crystal, space group, system, measured, method, remark, result
4H hexagonal Ag, -, -, volume 18.04 Å³/atom (diffraction), CHGNet 0.3.0 (machine-learned potential), -, volume per atom 18.0 Å3/atom
orthorhombic TiGeO4, Cmmm, -, -, RPBE, doubtful: it includes the strain energy of another functional's geometry, formation energy per atom -2.08 eV/atom
hexagonal La2O3, P-3m1, "F substituting for O (6-fold site), under -1% of biaxial strain in the (0001) plane, 11.1% F", -, PBE+D3(BJ), doubtful, net spin magnetic moment per cell 0.000 μB; highest spin magnetic moment among all atomic sites 0.000 μB
rhombohedral NiAl, R-3m, -, "NiAl (cubic, Pm-3m): formation enthalpy -118.4 kJ/mol (298 K)", PBE, doubtful: it includes the strain energy of another functional's geometry, formation energy per atom -0.41 eV/atom
3R-MoS2, R3m, -, "MoS2 (P63/mmc): electron mass 0.85 m_e (approximate, electron-doped surface layer, density of order 1e13 cm-2, ARPES)", LDA, -, electron effective mass m* 0.60 m_e
rhombohedral ordered Sn0.5Ge0.5Se0.5Te0.5, R3m, "(010) facet, 8.4 Å film", -, r2SCAN, -, calculated bandgap energy 0.74 eV
rhombohedral Si2CGe, R3m, "nitrogen dopant on a carbon site (N_C) (site 2 of 2), 1 in 8", -, LDA, doubtful: it includes the strain energy of another functional's geometry, ΔE_sub -0.76 eV
hexagonal Be2YN2Br, P-6m2, "(11-20) facet, 4.7 Å film", -, r2SCAN, "doubtful: the cells may differ in a second way, such as a distortion that only some of them made, so their differences needn't come from the stated change", valence band maximum below the vacuum level 4.20 eV
ZrTiGe2Si2, C2, -, -, optB86b-vdW, -, calculated bandgap energy 0.00 eV
HfTi2N3, C2/c, -, -, PET-OMat-S (machine-learned potential), -, lowest q = 0 optical phonon frequency ν_opt (minus sign if imaginary) 102.7 cm⁻¹
monoclinic Sc5AlN6, C2/m, "(100) facet, 6.6 Å film", -, r2SCAN, -, surface energy σ 1.24 J/m^2
rhombohedral CdInAlO4, R3m, -, -, PBE+D3, doubtful: it includes the strain energy of another functional's geometry, formation energy per atom -1.92 eV/atom
trigonal In5GaN6, P31m, -, -, PBE, doubtful: so small a gap may close between the k-points, calculated bandgap energy 0.03 eV
trigonal ordered In0.25Ga0.5Sc0.25N, P3m1, "(11-20) facet, 5.0 Å film", -, PBEsol, -, valence band maximum below the vacuum level 4.85 eV
Sn3Ge5, Cm, -, -, PBE, -, D(E) averaged from about 0.4 eV below to about 0.4 eV above E_F 0.194 states/eV per atom
rhombohedral Li2MnTa3O8, R3m, -, -, PET-OMat-S (machine-learned potential), -, volume per atom 11.7 Å3/atom